DFT results

CrF6Li2 [P2_1/c]; r2SCAN+U; incompressibility: 57 GPa
Ba2S4Ti [Pnma]; r2SCAN+rVV10; incompressibility: 39 GPa
Fe5Ge [P-3m1]; DFT-r2SCAN; incompressibility: 165 GPa
stannite Cu2HgSiTe4 [I-42m]; r2SCAN+rVV10; incompressibility: 57 GPa
As2CaP [P-1]; r2SCAN+rVV10; incompressibility: 49 GPa
KGa3 [I-4m2]; DFT-r2SCAN; incompressibility: 39 GPa
NTi3Zn [Pm-3m]; DFT-r2SCAN; incompressibility: 174 GPa
Be3O4Zn [I-42m]; DFT-r2SCAN; incompressibility: 202 GPa
double perovskite Dy2MnNiO6; r2SCAN+U; incompressibility: 198 GPa
Rb2K2OBr2 [I4/mmm]; r2SCAN+rVV10; incompressibility: 19 GPa
AlFeSi [P4mm]; DFT-r2SCAN; incompressibility: 114 GPa
CaCu5-type Fe5Y; DFT-r2SCAN; incompressibility: 119 GPa
α-MnMoO4-type CrO4V; r2SCAN+U; incompressibility: 163 GPa; vs expt.: CrO4V (CrO4V-type, Cmcm): bulk modulus = 63 GPa
Zr5As2Te4 [R-3m]; r2SCAN+rVV10; incompressibility: 60 GPa
BaO3Sn [R-3]; DFT-r2SCAN; incompressibility: 104 GPa; vs expt.: BaO3Sn (cubic perovskite, Pm-3m): bulk modulus = 176 GPa (powder, 300 K, high-pressure synchrotron x-ray diffraction)
AsHgInSe [R3m]; r2SCAN+rVV10; incompressibility: 56 GPa
Ag8Ga4Sr [I4/mmm]; DFT-r2SCAN; incompressibility: 78 GPa
Sr3Ni2O6 [I4/mmm]; DFT-r2SCAN; incompressibility: 124 GPa
Al5FeRh4 [P4/mmm]; DFT-r2SCAN; incompressibility: 190 GPa
Sn3Sr [I4/mmm]; DFT-r2SCAN; incompressibility: 42 GPa
LiNbRb2S4 [Fddd]; r2SCAN+rVV10; incompressibility: 17 GPa
Ag2MoO4 [Fd-3m]; DFT-r2SCAN; incompressibility: 84 GPa
Cu2Mn3O8 [C2/m]; DFT-r2SCAN; incompressibility: 161 GPa
MgC2 [P42/mnm]; DFT-r2SCAN; incompressibility: 83 GPa